First-principles data

Crystal; Symmetry; System; Theory; Cell volume per atom [Å³ per atom]; expt.
dichromium boride; Fddd; uniaxial strain ∥ [100]: +3%; HSE06 hybrid DFT; 9; unstrained Cr2B (I4/mcm): volume = 9.67 Å³/atom (diffraction)